G0W0 with spin-orbit coupling gives Ag₂BeGeSe₄ (No. 121) a theoretical bandgap energy of 0.85 eV.
GW (G0W0@r2SCAN) predicts that Ba₂GeP₂ (No. 14) (start: r²SCAN) has a theoretical bandgap energy of 1.09 eV.
HSE06 hybrid DFT predicts that Sc4HfN4 (R-3m) has a theoretical bandgap energy of 0.00 eV.
r2SCANh predicts that Sc₇Al₂₄SbN₃₂ (No. 8) (NM calculation) has a theoretical bandgap energy of 1.71 eV.
HSE06 hybrid DFT gives Hg₂Ge₂AsP₃ (No. 5) a theoretical bandgap energy of 0.50 eV.
r2SCAN meta-GGA predicts that Sc₃Co₂Ge₃ (No. 63) has a theoretical bandgap energy of 0.00 eV.
HSE06 hybrid DFT predicts that TiGe2O6 (C2/c) has a theoretical bandgap energy of 5.14 eV.
G0W0 with spin-orbit coupling gives Cd₂SnSe₄ (No. 82) a theoretical bandgap energy of 1.80 eV.
HSE06 hybrid DFT gives tetradymite Bi₂Te₂S a theoretical bandgap energy of 0.67 eV. In the lab, it shows a band gap of 0.22 eV (polycrystal, from the Seebeck coefficient against temperature).
r2SCAN+rVV10 gives BaBiAs₂ (No. 12) a theoretical bandgap energy of 0.00 eV.
r2SCAN meta-GGA predicts that Ag₁₆Cd₇FeSi₈O₃₂ (No. 5) has a theoretical bandgap energy of 0.00 eV.
r2SCAN+rVV10 predicts that Ti₄PdZn (No. 123) has a theoretical bandgap energy of 0.00 eV.